Computed values

When TaRuO4 (Pmn2_1, no. 31) is calculated with r2SCAN, the theoretical E_g is 0.00 eV. We ran LDA on AuAlBr4 (Cmmm, no. 65) and found that its theoretical E_g is 0.00 eV. We ran r2SCAN on Co9S8 (Fm-3m) (-2% uniaxial strain along [001]) and found that its theoretical E_g is 0.00 eV. Experiment gives unstrained Co9S8 (Fm-3m) a band gap of 0 eV (metallic, no gap). When ordered W0.5Mo0.5Se2 (P-6m2, no. 187) is calculated with TASK, the theoretical E_g is 1.09 eV. In the lab, W0.5Mo0.5Se2 (monolayer, P63/mmc) shows an optical gap of 1.65 eV (monolayer, 12 K, photoluminescence). We ran PBE on In2AlP2Sb (Imm2) (-0.75% biaxial strain in the (100) plane) and found that its theoretical E_g is 0.29 eV. When ordered W0.75Mo0.25Se2 (Pmm2, no. 25) is calculated with PBE0, the theoretical E_g is 1.96 eV. When tetragonal zirconia (2.5 GPa) is calculated with r2SCAN, the theoretical E_g is 4.58 eV. Experiment gives ZrO2 (tetragonal, P42/nmc) at ambient pressure a band gap of 5.8 eV. We ran PBE+D3 on Sn2S3Te (C2) (at 1.5 GPa) and found that its theoretical E_g is 1.21 eV. When lead selenide (P6_3/mmc, no. 194) is calculated with PBE, the theoretical E_g is 1.19 eV. Experimentally, PbSe (cubic, Fm-3m) has a band gap of 0.28 eV (298 K). We ran HSE06@PBE on BAlN2 (P-4m2, no. 115) and found that its theoretical E_g is 4.45 eV. When TaNb3C2N2 (Cm, no. 8) (+2% [010] uniaxial strain) is calculated with LDA, the theoretical E_g is 0.00 eV. When LiZr2NiIn (Cmmm, no. 65) (+1% (001) biaxial strain, out-of-plane dimension fixed) is calculated with LDA, the theoretical E_g is 0.00 eV. When KMgAs (P4/nmm) (+1.5% biaxial strain in the (100) plane) is calculated with HSE06@PBE, the theoretical E_g is 1.62 eV. When ordered GaTe0.5Se0.5 (P-6m2, no. 187) (-1% biaxial strain parallel to (0001)) is calculated with HSE06@PBE, the theoretical E_g is 0.99 eV. In experiments on GaTe0.5Se0.5 (alloy, monoclinic, C2/m), the band gap is 1.8 eV (nanostructure, photoluminescence). We ran r2SCAN on Zn3InAlO6 (R3m, no. 160) and found that its theoretical E_g is 1.87 eV. We ran r2SCAN on WMo2Si6 (C222, no. 21) (remark: doubtful: the gap is so narrow that the bands may be crossed or inverted) and found that its theoretical E_g is 0.04 eV. We ran LDA on Rb2AgSb (Cmcm) (+0.8% biaxial strain in the (100) plane) and found that its theoretical E_g is 1.06 eV. We ran r2SCAN+D3(BJ) on In2BPAs2 (I-4m2, no. 119) (remark: doubtful: so small a gap may close between the k-points) and found that its theoretical E_g is 0.03 eV. When an ultrathin sheet of indium monoselenide (both in-plane lattice constants changed by +4.8%) is calculated with HSE06, the theoretical E_g is 1.38 eV. We ran PBEsol on CoPt2NiSi2 (R3m, no. 160) (3 GPa) and found that its theoretical E_g is 0.00 eV. We ran PBEsol on NiAgAl3 (P3m1, no. 156) and found that its theoretical E_g is 0.00 eV. We ran GW (G0W0 from LDA) on ordered Ga0.5Al0.5N (P3m1, no. 156) and found that its theoretical E_g is 4.12 eV. We ran LDA on Cs2PbSe3 (C2/m, no. 12) (at the lattice parameters of Cs2SnSe3) and found that its theoretical E_g is 1.00 eV. When zinc-blende beryllium sulfide (F-43m, no. 216) (+1.5% [001] uniaxial strain) is calculated with GW (G0W0 from PBE), the theoretical E_g is 4.52 eV. In experiments on unstrained BeS (F-43m), the band gap is 5.5 eV. We ran HSE06 on ordered In0.875Al0.125As (Pmm2, no. 25) (+1.5% biaxial strain parallel to (001)) and found that its theoretical E_g is 0.50 eV. When magnesium telluride (Fm-3m, no. 225) is calculated with HSE06@PBE, the theoretical E_g is 1.04 eV. Experiment gives MgTe (phase not stated) a band gap of 3.49 eV. When a sheet of VTaAs2Br2 (+1% biaxial strain in its plane) is calculated with PBEsol, the theoretical E_g is 0.00 eV. We ran rev-vdW-DF2 on tantalum pentoxide (C2/m, no. 12) (+1.6% [010] uniaxial strain) and found that its theoretical E_g is 3.16 eV. Experiment gives unstrained Ta2O5 (phase not stated) a band gap of 3.85 eV (crystalline). We ran B3LYP on strontium aluminum niobate (P4/mmm, no. 123) (-2% biaxial strain parallel to (100)) and found that its theoretical E_g is 2.09 eV. When wurtzite cadmium oxide is calculated with r2SCAN, the theoretical E_g is 0.15 eV. As measured, CdO (Fm-3m) has an optical gap of 2.1 eV (mostly optical values, may exceed electronic gap). We ran PBEsol on CrTaN2 (Cm, no. 8) (remark: not the ground state) and found that its theoretical E_g is 0.00 eV. When KMgSb (P4/nmm, no. 129) is calculated with PBE, the theoretical E_g is 1.28 eV.